NH4FeMo2O8 (Pnma): calculated and measured properties

### Volume
| source | value | notes |
|---|---|---|
| experiment | 11.49 Å³/atom | 293 K, diffraction |
| r2SCAN+U | 11.49 Å³/atom | calculated |